| formula | space group | case | functional | remark | result | lab value |
|---|---|---|---|---|---|---|
| Tl2CdBr2Cl2 | I4/mmm | - | G0W0 with spin-orbit coupling | - | calculated Eg 4.44 eV | - |
| Pd4Au4In | I4/mmm | - | r2SCAN | - | magnetization M 0.00 μB/atom | - |
| BaAgTeF | P4/nmm | - | r2SCAN+rVV10 | - | mass per unit volume 6.65 g/cm^3; decomposition energy ΔEd (compound minus competing phases) -57 meV per atom; cohesive energy 4.41 eV/atom | - |
| Co7Al3 | C2/m | - | r2SCAN | - | mean E_vac for a set of vacancies 1.24 eV | - |
| W2P3 | C2/m | - | r2SCAN | - | magnetization M 0.00 μB/atom | - |
| Li4Zr3S8 | P4132 | element: S | r2SCAN, initial state alone | - | average S 2p3/2 binding energy in the initial-state approximation 159.47 eV; largest initial-state S 2p3/2 core-level shift between any two sites 0.29 eV | - |
| Mg16MnCo15Ge16 | I-42m | - | r2SCAN | - | mass per unit volume 5.62 g/cm^3; decomposition energy ΔEd (compound minus competing phases) 16 meV per atom; cohesive energy 3.62 eV/atom; electronic density of states at the Fermi level N(EF) 0.43 per eV per atom | - |
| La3NdGa4O12 | Pm | - | HSE06 | - | mass per unit volume 7.30 g/cm^3; decomposition energy ΔEd (compound minus competing phases) 22 meV per atom | - |
| zirconium tin carbide MAX phase(10-10) slab | - | - | r2SCAN | - | WF 3.73 eV | - |
| Cr3Ni7 | C2/m | (11-1) surface | r2SCAN | - | WF 4.18 eV | - |
| Sc17HfB36(10-14) slab | R-3m | - | r2SCAN | - | surface formation energy 3.08 J m⁻² | - |
| RbDyCdSe3 | Cmcm | - | r2SCAN+rVV10 | - | E_f -1.58 eV/atom | - |
| Sr2ThO4 | Pbam | - | HSE06 | - | calculated Eg 4.90 eV | - |
| CaV2O6 (calcium metavanadate) | C2/m | - | HSEsol | - | mean atomic volume 14.4 Å^3/atom | - |
| Ti3Ga2N | P4132 | - | PBEsol | - | E_f -1.02 eV/atom | - |
| Cs2AsTe3 | P21/c | - | r2SCAN+rVV10 | - | incompressibility 15 GPa | - |
| KZnAs | P63/mmc | - | r2SCAN+rVV10 | - | mean atomic volume 25.7 Å^3/atom | volume = 26.43 Å³/atom (diffraction) |
| In2O(PO4) | P-1 | ion: Cu, by: interstitial, directions: 1 | HSE06 (on a learned potential's structures, which DFT didn't relax again where its forces were small, with any size correction from that potential's own relaxations, and in HSEsol's lattice) | here with no correction for the supercell's size | Em (Cu_i, lowest-barrier path, HSE06) 0.772 eV | - |
| fergusonite lutetium tantalate | C2/c | - | PBEsol ΔSCF, scaled to measurement | - | est. first 4f-to-5d transition energy of Ce(III) in absorption 3.06 eV | - |
| NiRh2InB(111) slab | P4/mmm | spin-unpolarized | r2SCAN | - | surface formation energy 2.00 J m⁻² | - |
| Sc2Fe3Al(20-21) slab | P63/mmc | - | r2SCAN | - | surface formation energy 1.98 J m⁻² | - |
| Sr4Ca3Co4Sn(PO4)8 | P1 | - | r2SCAN+U | - | highest magnetic moment on any atom 2.60 Bohr magnetons; saturation magnetic polarisation Js 0.00 T; magnetic energy difference ΔE = E_other − EFM (lowest-energy other order) -2 meV per magnetic atom | - |
| Ti9C2N4(10-13) slab | P-3c1 | - | r2SCAN | - | surface formation energy 2.48 J m⁻² | - |
| ThSnN | P4/nmm | neutral N monovacancy (V_N) | r2SCAN | - | total magnetic moment difference (cell with one vacancy minus perfect cell) 0.00 Bohr magnetons | - |